Calculated properties

DFT-r2SCAN run on tetragonal In2Ca2O5 (I4/mmm) finished: calculated energy band gap = 0.00 eV
DFT-r2SCAN run on InGa2SbAs2 (P3m1) (remark: without LO-TO splitting) finished: highest Γ-point phonon frequency = 254 cm⁻¹
MACE-MPA-0 (machine-learned potential) run on LaI2, 2D sheet, +0.8% in-plane biaxial strain finished: energy difference ΔE with respect to the unstrained lattice = 1.229 meV atom⁻¹, average in-plane stress (tensile positive) = 0.466 N/m
DFT-PBEsol run on tetragonal Ni3Pt2Co3 (P-4m2) finished: calculated energy band gap = 0.00 eV
DFT (LDA) run on trigonal MoWS3Se (P3m1), (0001) in-plane biaxial strain of +1.6% finished: energy difference ΔE with respect to the unstrained lattice = 7.433 meV atom⁻¹, avg. in-plane stress (+ = tension) = 4.383 GPa
DFT-PBE run on InBa2NbO6 (P4/mmm) (remark: doubtful: the gap is so narrow that the bands may be crossed or inverted) finished: calculated energy band gap = 0.10 eV
DFT-PBE run on CrVO4 (P-421m) finished: lattice parameter along the a axis = 4.553 angstrom, length of lattice vector c = 5.750 angstrom, ρ_calc = 4.651 g/cm3, ⟨d_NN⟩ = 1.889 angstrom, d_min(Cr–first shell) = 1.933 angstrom, distance from chromium to the furthest atom in its first coordination sphere = 1.961 angstrom
HSE03 run on hexagonal GaInAg2O4 (P-6m2) finished: calculated energy band gap = 1.38 eV
CHGNet 0.3.0 (machine-learned potential) run on rock-salt ScN (remark: without LO-TO splitting) finished: highest Γ-point phonon frequency = 211 cm⁻¹; vs measured: ScN (Fm-3m): highest zone-centre phonon = 340.7 cm⁻¹ (film, spectroscopic ellipsometry)
PET-OMat-S (machine-learned potential) run on tetragonal FeZnO2 (P4/mmm) (remark: without LO-TO splitting) finished: highest Γ-point phonon frequency = 464 cm⁻¹
PET-MAD-S 1.6 (machine-learned potential) run on tetragonal Mg2TlRbF6 (P4/mmm) (remark: without LO-TO splitting) finished: highest Γ-point phonon frequency = 435 cm⁻¹
DFT-r2SCAN run on rhombohedral SnZn2SiO6 (R3), +2.4% biaxial strain parallel to (0001), zero out-of-plane strain finished: ⟨d_NN⟩ = 1.891 angstrom, d_min(Sn–first shell) = 2.067 angstrom, distance from tin to the furthest atom in its first coordination sphere = 2.100 angstrom
LAK run on Ag (Im-3m) finished: average volume per atom = 19.5 Å^3/atom; vs measured: Ag (Fm-3m): volume = 17.05 Å³/atom (293 K, diffraction)
SevenNet-l3i5+D3(BJ) (machine-learned potential) run on hexagonal CdTe, +2% biaxial strain parallel to (11-20), zero out-of-plane strain finished: energy difference ΔE with respect to the unstrained lattice = 7.602 meV atom⁻¹, avg. in-plane stress (+ = tension) = 1.673 GPa
SevenNet-0 (machine-learned potential) run on hexagonal Co3Ti3GeSi2 (P-6) finished: single-crystal elastic constant C44 = 66.68 GPa
revPBE+D3(BJ) run on tetragonal SnPbRb2Cl6 (P4/mmm) finished: electron effective mass = 0.23 mₑ